Calculated properties

- NiHg (Pm-3m): DFT-r2SCAN calculated energy band gap 0.0 eV
- Fe2Al2SiTe2 (C2/m): DFT-r2SCAN calculated energy band gap 0.0 eV
- Al2SiO5 (Imm2): DD-r2SCANH calculated energy band gap 9.4 eV [observed: Al2SiO5 (Pnma): band gap 9.1 eV (single crystal, XPS valence edge plus core-level electron energy loss onset)]
- Ba3MgTe2S3 (P-62m): DFT-HSE06 calculated energy band gap 0.6 eV
- scheelite-type lead tungsten oxide (I4_1/a): r2SCANh calculated energy band gap 4.4 eV [observed: optical gap 3.8 eV (Urbach fit of room-temperature absorption edge)]
- Dy7ScMo6O30 (R-3), non-spin-polarized: r2SCAN+U (remark: 4f levels left out) calculated energy band gap 2.7 eV
- CaZrGeO5 (C2/c): HSE06+D3 calculated energy band gap 5.8 eV
- Si16C17 (P31m): DD-RSH-CAM calculated energy band gap 3.0 eV
- Ba3Ta2O5N2 (Cmc2_1): r2SCANh calculated energy band gap 2.5 eV
- Li2Mg3Ge2Te6 (R-3m): DFT-HSE06 calculated energy band gap 1.6 eV
- Cs2SnTe3 (C2/m): DFT-HSE06 calculated energy band gap 1.6 eV
- Tl2GeTe4 (Pnma): r2SCAN+rVV10 calculated energy band gap 0.5 eV
- MgZn3Se4 (I-42m): r2SCAN+rVV10 calculated energy band gap 2.2 eV
- SmHfZr4GeNbO16 (P1): an optimally tuned hybrid (remark: 4f levels left out) calculated energy band gap 5.6 eV
- TiO2 (Fd-3m): DD-RSH-CAM calculated energy band gap 8.0 eV [observed: TiO2 (I41/amd): band gap 3.4 eV]
- Ba2OsO6 (Fm-3m): DFT-HSE06 calculated energy band gap 2.2 eV